Computed values

compound  space group  case  theory  remark  result  observed
Ge2Si  C2/c  -  PET-MAD-S 1.6 (machine-learned potential)  -  ΔH<sub>f</sub> 0.00 eV per atom  -
Janus SnSSe  P3m1  sheet, 3 layers  r2SCAN+D3(BJ)  doubtful  ionization potential 6.68 eV  -
indium gallium aluminum phosphide (In<sub>2</sub>GaAl<sub>2</sub>P<sub>5</sub>)  R3m, rhombohedral  (11-20) slab, 8.0 Å film  PBEsol  -  ionization potential 5.48 eV  -
tantalum molybdenum nitride (TaMoN)  P4/nmm, tetragonal  N-site O, 1 in 8  r2SCAN  -  density of electronic states g(E) within roughly 0.4 eV on either side of the Fermi level 0.264 states/eV per atom  -
WSSe  R3m, rhombohedral  two-dimensional crystal, 1 layer  HSEsol  -  calculated band gap 2.30 eV  WSSe (R3m): optical gap 1.84 eV (film, 1 layer, photoluminescence band centre)
wurtzite GaN  P63mc  neutral H interstitial, 36-atom cell, Ga-rich  PBEsol  -  energy of formation 2.78 eV  -
D023 hafnium trialuminide  -  -  r2SCAN  -  lattice constant a 3.979 Å; lattice constant c 17.00 Å; density 6.402 g cm⁻³; average nearest-neighbor distance 2.814 Å; avg. distance from Hf to its 12 NNs 2.880 Å  a = 3.989, c = 17.156 Å (ZrAl3 type), density 6.31 g/cm³ (X-ray)
Co4HfZrSi4  C2/m  (010) surface, 5.5 Å film  r2SCAN  -  E<sub>surf</sub> 2.80 J/m^2  -
calcium zirconium ruthenium oxide (Ca<sub>2</sub>ZrRuO<sub>6</sub>)  I4/m, tetragonal  -  PBEsol  -  density 5.056 g cm⁻³; average nearest-neighbor distance 2.069 Å; lattice constant a 5.500 Å; lattice constant c 8.001 Å; avg. distance from Ca to its 12 NNs 2.795 Å  -
wurtzite indium nitride (11-20)  P6<sub>3</sub>mc, hexagonal  7.1 Å film  PET-MAD-S 1.6 (machine-learned potential)  -  E<sub>surf</sub> 1.47 J/m^2  -
Au<sub>3</sub>CuBi<sub>2</sub>In<sub>2</sub>Sn  P3m1, trigonal  -  PBE+D3(BJ)  doubtful: the cell and its end members may not have kept one structure  formation energy referenced to the P3m1 phases of Au<sub>3</sub>Bi<sub>3</sub>In<sub>2</sub>Sn and Au<sub>3</sub>Cu<sub>3</sub>In<sub>2</sub>Sn 24.21 meV/atom  -
tungsten molybdenum chromium nitride (WMo<sub>2</sub>CrN<sub>4</sub>)  P-3m1, trigonal  -  PET-OMat-S (machine-learned potential)  -  polycrystalline shear modulus in the Voigt-Reuss-Hill approximation 193.8 GPa; polycrystalline Young's modulus (Hill) 484.9 GPa; stiffness matrix element C11 546.5 GPa; stiffness matrix element C12 199.8 GPa; stiffness matrix element C13 189.9 GPa; stiffness matrix element C33 682.3 GPa  -
gallium(II) sulfide (GaS)  P-6m2, hexagonal  two-dimensional crystal, 1 layer  PBE+D3(BJ)  -  electron affinity (EA) 3.69 eV  -
PtCo2Si6  Immm  (001) surface, 17.1 Å film  PBEsol  -  density of electronic states g(E) within roughly 0.2 eV on either side of the Fermi level 0.381 states/eV per atom  -
ordered MgS<sub>0.25</sub>Se<sub>0.75</sub> (11-20)  P-6m2, hexagonal  11.1 Å film  PBEsol  -  calculated min. direct gap 2.221 eV  -
ordered Hf<sub>0.5</sub>Ti<sub>0.5</sub>C  R-3m, rhombohedral  neutral vacancy on the C sublattice, 28-atom cell  r2SCAN  -  density of electronic states g(E) within roughly 0.4 eV on either side of the Fermi level 0.175 states/eV per atom  -